DFT results

Compound & Symmetry & System & Method & Remark & Result & experiment \\
\hline
diamond-cubic Ge & No. 227 & - & LDA & - & volume per atom 22.3 A^3/atom & volume = 22.64 Å³/atom (298 K, diffraction) \\
BiSb₃S₃Te₃ & - & magnesium on the antimony site (site 2 of 3) in a sheet, 1 of 6 replaced & r2SCAN & doubtful & work function 5.59 eV & - \\
Ga₄SeS₃ & No. 156 & bromine on the selenium site, (0001)-oriented, in-plane biaxial strain of -2.4%, 1 of 4 sites doped & LDA & doubtful: the moment doesn't fit the electron count, so bands are partly filled on this k-mesh & total spin moment per cell 0.777 Bohr magnetons; largest atomic spin magnetic moment 0.046 Bohr magnetons & - \\
BaSrCa₂F₈ & No. 10 & - & PBEsol & - & electron effective mass 0.54 mₑ & - \\
In3Ga2PAs4 & Cm & neutral In interstitial, 30-atom cell, from the pure elements & MACE-MPA-0+D3(BJ) (machine-learned potential) & - & energy of formation 2.39 eV & - \\
CaPb₃I₈ & No. 164 & - & PBEsol+D3(BJ) & - & bulk modulus K 24 GPa & - \\
Sn₃S₂Se₄ & No. 156 & bismuth on the tin site (site 2 of 3), 1 of 12 replaced & r2SCAN+D3(BJ) & - & unit-cell edge length a 3.786 Å; c 18.51 Å; average of the 6 shortest interatomic distances from the doping site 2.773 Å; relative change in volume per atom 1.036 % & - \\
In₂GaAlP₃As & No. 8 & - & GFN1-xTB (tight binding) & - & volume per atom 23.9 A^3/atom & - \\
WO₃ & No. 129 & - & PBE & - & volume per atom 14.3 A^3/atom & volume = 13.83 Å³/atom (diffraction) \\
InGaPSb & No. 25 & neutral phosphorus antisite on the antimony site, 32-atom simulation cell, with respect to the elemental phases & BLYP & doubtful: it includes the strain energy of another functional's geometry & energy of formation -0.98 eV & - \\
Sn₂Pb₅Si & No. 6 & - & LDA & - & electronic DOS in a window of about ±0.4 eV centered on the Fermi energy 0.167 states/eV per atom; E_mix (ref. SnSi₃ and SnPb₃, both R3m) 68.61 meV atom⁻¹ & - \\
Ga₃Al₃N₅P & No. 156 & zinc on the aluminum site (site 2 of 3), 1 of 9 replaced & r2SCAN & - & substitution energy 2.31 eV & - \\
PbFe₂TiO₆ & No. 146 & neutral titanium antisite on the iron site (site 2 of 2), 40-atom simulation cell, with respect to the elemental phases & PBEsol & doubtful & energy of formation -4.83 eV & - \\
PbCdSeTe & No. 160 & - & LAK & doubtful: it includes the strain energy of another functional's geometry & formation enthalpy -0.52 eV per atom & - \\
Pd₆ZnHg & No. 187 & - & MS2 & doubtful & electronic DOS in a window of about ±0.4 eV centered on the Fermi energy 0.798 states/eV per atom & - \\
Hf₄C₃N & No. 221 & - & PBE & - & electronic DOS in a window of about ±0.4 eV centered on the Fermi energy 0.194 states/eV per atom & - \\